| crystal | space group | case | method | remark | result | expt. |
|---|---|---|---|---|---|---|
| calcium pyrovanadate | No. 12 | (110) facet, film 5.6 angstroms in thickness | HSE | - | theoretical electronic band gap 4.9 eV | bulk Ca2V2O7 (P-1): band gap = 2.67 eV (powder, UV-visible absorption edge) |
| MgBiO3 | No. 146 | point defect Pb_Bi (site 1 of 2), 25% Pb-doped | GGA-PBEsol | - | total spin magnetic moment of the cell 0.989 μB; maximum spin magnetic moment on a single atom 0.170 μB | - |
| Mo4Ni3 | No. 65 | point defect Fe_Mo (15-fold site), 1 of 16 replaced | HSE | doubtful: the cells may be in different spin or electronic states, so their differences needn't come from the stated change | density of states within about 0.4 eV of the Fermi energy 0.551 states/eV per atom | - |
| KAuBr3 | - | thin (100)-oriented layer, thickness ≈ 11 Å, indices referred to the ordered cell | BLYP+D3(BJ) | - | EA 4.8 eV | - |
| Ga5AlPSb5 | No. 1 | point defect Sn_Sb (site 5 of 5), 1 of 10 replaced | PET-OMat-S (machine-learned potential) | - | ΔE_sub 0.8 eV | - |
| TaSn2Se6 | No. 12 | - | rVV10 | - | lowest q = 0 optical phonon frequency ν_opt (minus sign if imaginary) -68.05 cm⁻¹ | - |
| dihafnium nitride | No. 58 | (001) facet, film 9.6 angstroms in thickness | r2SCAN+D3(BJ)-ATM | - | density of states within about 0.2 eV of the Fermi energy 0.587 states/eV per atom | - |
| NiCu2Sn4 | C2/m | (010) surface, 10.3 Å film | HSE12 | - | theoretical electronic band gap 0.0 eV | - |
| MoNiAu2 | P4mm | - | HSE | doubtful: the cell's symmetry or starting geometry may have kept it from a lower structure | density of states within about 0.4 eV of the Fermi energy 0.527 states/eV per atom | - |
| skippenite (Bi2Se2Te) | - | point defect As_Bi, 1 of 14 replaced | DD-RSH-CAM | - | theoretical widest DOS gap near the Fermi level E_F 1.105 eV; theoretical energy gap between occupied and unoccupied states 1.105 eV | undoped Bi2Se2Te (alloy, R-3m): band gap = 0.25 eV (ARPES at 10-80 K) |
| ordered ZnS0.25Te0.25Se0.5 | No. 6 | - | r²SCAN | - | 50th-percentile optical transition energy 5.802 eV | - |
| Sc4CNS2 | No. 10 | - | GGA-PBEsol | - | theoretical electronic band gap 0.0 eV | - |